Computed values

Formula  Space group  System  experimental value  Method  Remark  Result
carbon  Fd-3m, no. 227  (110) facet, 3.8 Å slab, dangling bonds saturated with H  -  DFT (PBEsol)  -  electron affinity 1.07 eV
SrHfBi6  P4/mmm  -  -  PET-OMat-S (machine-learned potential)  -  bulk modulus B 48 GPa
ZnCd3Cl6Br2  P3m1, no. 156  -  -  PBE+D3(BJ)  -  m_e* 0.34 m₀
RuCo3Ni2  Pmmm, no. 47  -  -  r2SCAN meta-GGA  -  calculated band-gap energy 0.00 eV
titanium nitride  -  neutral N interstitial, 32-atom simulation cell, N-rich chemical potentials  -  r2SCAN meta-GGA  -  energy of formation 4.70 eV
NbPS  C2/m, no. 12  -  NbPS (Immm): density = 5.29 g/cm³ (powder)  DFT (PBEsol)  -  length of lattice vector a 5.792 Å; length of lattice vector b 11.89 Å; cell length c 3.398 Å; ρ_calc 5.465 g/cm3; nearest-neighbor distance averaged over all atoms 2.453 Å; average bond length from S to its 4 closest atoms 2.572 Å
GePb2  I-4m2  -  -  optB88-vdW  -  D(E) averaged from about 0.4 eV below to about 0.4 eV above E_F 0.294 states/eV per atom
white tin (tin)  -  Pb substitutional, Pb doping level: 12.5%  -  revPBE  -  D(E) averaged from about 0.4 eV below to about 0.4 eV above E_F 0.503 states/eV per atom
rhombohedral indium monoselenide  -  isolated sheet, 2L  InSe (layered, R3m): electron affinity = 4.45 eV (few layers)  DFT-LDA  -  electron affinity 5.01 eV
magnesium telluride  -  (001) thin film, thickness ≈ 12 Å  -  DFT (PBE)  -  calculated minimum direct band gap 1.018 eV
Si2GeC  P-4m2, no. 115  -  -  DFT-LDA  -  atomic volume 14.8 Å³/atom
NaTl-type LiZn  -  -  -  DFT (PBEsol)  -  calculated band-gap energy 0.00 eV
Cu3Al2  C2/m  (001) surface, 15.5 Å film  -  DFT (PBEsol)  -  E_surf 1.57 J/m^2
TaNbC2  Pmm2  -  -  DFT (PBE)  -  atomic volume 11.6 Å³/atom
ZrSnS4  Imma, no. 74  neutral S vacancy (next to 1 Sn and 2 Zr), supercell of 24 atoms  -  MS2  -  total magnetic moment per cell 0.000 μB; maximum spin magnetic moment on a single atom 0.000 μB
PbCdHgSn2S5  I4mm, no. 107  -  -  DFT (PBEsol)  -  atomic volume 23.5 Å³/atom
columbite-type tin dioxide  -  -  SnO2 (tetragonal, P42/mnm): formation enthalpy = -580.7 kJ/mol (298 K)  r2SCAN meta-GGA  -  ΔH_f -1.89 eV atom⁻¹
CoNiAl2  P21, no. 4  -  -  MEAM (force field)  -  bulk modulus B 141 GPa
Cd2ZnSeTe2  Imm2, no. 44  (010) facet, 6.6 Å thick layer  -  r2SCAN meta-GGA  -  calculated minimum direct band gap 1.514 eV
GeSi2N4  P21/m, no. 11  (010) facet, 4.4 Å thick layer  -  DFT (PBE)  -  ionization potential 5.86 eV
MnPd4Zn  P21/m, no. 11  (010) facet, 8.3 Å thick layer  -  DFT (PBE)  not the ground state; doubtful  spin polarization ratio near the Fermi energy -3.04 %
rock salt tin selenide  -  (110) facet, 10.5 Å thick layer  bulk SnSe (orthorhombic GeS type, Pnma): band gap = 0.9 eV  r2SCAN meta-GGA  -  calculated band-gap energy 0.00 eV
NbW  Pm-3m, no. 221  -  -  r2SCAN meta-GGA  -  D(E) averaged from about 0.4 eV below to about 0.4 eV above E_F 0.647 states/eV per atom; mixing energy relative to Nb and W in the Im-3m structure -6.526 meV/atom
MoPt2-type VNi2  -  (010) facet, 8.8 Å thick layer  -  DFT (PBE)  doubtful: it includes the strain energy of another functional's geometry  E_surf 2.87 J/m^2